According to PBEsol, ordered Hf0.5Ti0.5O2(010) in P21/m, no. 11 (slab thickness = 5.8 Å) has a ⟨dNN⟩ of 1.850 Å, a slab thickness between the outermost nuclei of 5.114 Å and a minimum atomic pair distance r_min of 1.795 Å.

At the PBEsol level, rhombohedral neodymium aluminum oxide shows a calculated band gap Eg of 0.29 eV.

At the PBE level, a neutral Te-on-Bi antisite defect in a sheet of BiSbTe3 (35-atom host supercell) shows a vacuum work function of 4.24 eV.

According to PBEsol, hexagonal lanthanum tribromide has a mass density of 5.195 g/cc, a ⟨dNN⟩ of 3.064 Å, an a of 7.924 Å, a length of lattice vector c of 4.450 Å and a mean bond length at the Br site for 3-fold coordination of 3.087 Å. In the lab, LaBr3 (P63/m) shows a density of 5.1 g/cm³ (hexagonal, 298 K) and a = 7.965, c = 4.512 Å (diffraction).

According to r2SCAN+rVV10, a free-standing 2D crystal of PtSnS2Se2 in P2/m, no. 10 (2-layer) has an EA of 4.82 eV.

According to PBEsol, CoIrSi4 in R-3m, no. 166 has an average volume per atom of 13.8 Å³/atom.

According to PET-MAD-S 1.6 (machine-learned potential), Ti6VW3Si6 in P312 has a vt (polycrystal) of 3.760 km s⁻¹ and a θD from elastic constants of 505.2 K.

According to BLYP, Sb incorporated on the Sn sublattice in SnPbSe2 in R-3m, no. 166 (1-in-7 replacement) (remark: doubtful: it includes the strain energy of another functional's geometry) has an energy of substitution of 0.69 eV.

According to HSE06, wurtzite indium monoantimonide(10-10) (slab thickness = 15.7 Å) has an ionization potential of 4.83 eV. Measurements on InSb (F-43m) find an ionisation energy of 4.77 eV.

According to PBE, Ca3CO in Pm-3m, no. 221 has a compression modulus of 64 GPa.

At the rev-vdW-DF2 level, ordered Si0.5Ge0.5(11-20) in P3m1, no. 156 (6.0 Å layer with hydrogen surface passivation) shows a calculated band gap Eg of 1.61 eV. When Si0.5Ge0.5 (alloy, amorphous) is measured, the optical gap is 1.43 eV (film, hydrogenated a-Si,Ge:H, about 50 at.% Ge, magnetron sputtered, Tauc plot).

According to MACE-MPA-0+D3(BJ) (machine-learned potential), cubic barium zirconium oxide has an average volume per atom of 15.2 Å³/atom. As measured, it has a volume of 14.73 Å³/atom (diffraction).